Computed values

With DFT (PBEsol), we obtain for cubic perovskite KPbCl3 (remark: without LO-TO splitting) a highest zone-center phonon of 145 cm⁻¹. With PET-OMAD-S (machine-learned potential), we obtain for InBi (indium bismuthide) (#59) (biaxially strained by -2% in the (001) plane) (remark: without LO-TO splitting) a highest zone-center phonon of 136 cm⁻¹. Calculations on a sheet of CoCl2 (+1.2% biaxial strain in its plane) with DFT-LDA (remark: without LO-TO splitting) yield a highest zone-center phonon of 273 cm⁻¹. With r2SCAN meta-GGA, we obtain for TiSi (titanium monosilicide) (#65) (remark: without LO-TO splitting) a highest zone-center phonon of 366 cm⁻¹. Calculations on BaSrHfSnO6 (#47) with DFT (PBE) (remark: without LO-TO splitting) yield a highest zone-center phonon of 759 cm⁻¹. When PbTiO3 (tetragonal perovskite, P4mm) is measured, the highest zone-centre phonon is 626.8 cm⁻¹ (ceramic, 300 K, unpolarised Raman). With DFT (PBE), we obtain for PbTiO3 (R3m) (remark: without LO-TO splitting) a highest zone-center phonon of 571 cm⁻¹. Calculations on Fe3Co2Pt (Cmmm) with MACE-MPA-0 (machine-learned potential) (remark: doubtful: it relaxed to a cell whose proportions differ from the given one's by over 8%; without LO-TO splitting) yield a highest zone-center phonon of 267 cm⁻¹. Calculations on CdPtBr6 (R-3m) with PET-MAD-S 1.6+D3(BJ) (machine-learned potential) (remark: without LO-TO splitting) yield a highest zone-center phonon of 224 cm⁻¹.